At the LDA level, orthorhombic Ba$_{2}$ZrTiO$_{6}$ (space group Amm2) shows a volume per atom of 14 Å^3/atom.
At the GGA-PBE level, rhombohedral alumina (Al$_{2}$O$_{3}$) (space group R3m) shows a volume per atom of 9 Å^3/atom. Measurements on Al2O3 (R-3c) find a volume of 8.50 Å³/atom (diffraction).
At the rigid-ion Morse (force field) level, SnSi2O6 (space group C2) (+0.75% biaxial strain in the (001) plane) shows a volume per atom of 15 Å^3/atom.
According to GGA-PBEsol, tetragonal ZrAgZnC$_{2}$ (space group I-4m2) (at 1.5 GPa) has a volume per atom of 18 Å^3/atom.
According to PET-OMAD-S (machine-learned potential), chalcopyrite copper aluminum diselenide (-1.5% (001) biaxial strain) has a volume per atom of 21 Å^3/atom. As measured, unstrained CuAlSe2 (I-42d) has a volume of 21.54 Å³/atom (diffraction).
According to PET-OMat-S (machine-learned potential), In4PAs2Sb (space group Pmm2) (-2.4% biaxial strain in the (001) plane) has a volume per atom of 30 Å^3/atom.
According to LDA, L12 trinickel aluminide has a volume per atom of 10 Å^3/atom.
At the rev-vdW-DF2 level, PbTiS3 (space group R3m) shows a volume per atom of 22 Å^3/atom.
At the GGA-PBEsol level, tetragonal LaSc (space group P4/mmm) (+1% (001) biaxial strain) shows a volume per atom of 29 Å^3/atom.
At the GGA-PBEsol level, monoclinic TaNbO$_{5}$ (space group Pm) shows a volume per atom of 14 Å^3/atom.
According to PBE+D3(BJ), ScSbSeTe2 (space group P21/m) has a volume per atom of 29 Å^3/atom.
According to PET-MAD-S 1.6 (machine-learned potential), Si7C (space group P-43m) has a volume per atom of 17 Å^3/atom.